DFT results

Crystal  Symmetry  Functional  Cell volume per atom [Å³/atom]  observed
Zn2Mo3O8  R-3m  r2SCAN+U  12  Zn2Mo3O8 (P63mc): volume = 11.06 Å³/atom (293 K, diffraction)
monoclinic AgP₄Br  P2₁  r2SCAN  23  -
orthorhombic Hf₂Ta₂TeSe  Pmma  PBE  24  -
Li5Mg2B3N6  P3m1  r2SCAN  10  -
orthorhombic ordered Mg₀.₅Hg₀.₅F₂  Cmmm  r2SCAN  14  -
NdZn2  Imma  PBEsol  20  volume = 21.44 Å³/atom (diffraction)
tetragonal CaRe₂Si₂  I4/mmm  r2SCAN  17  -
RbMnAs  P4/nmm  r2SCAN+rVV10  26  volume = 26.02 Å³/atom (diffraction)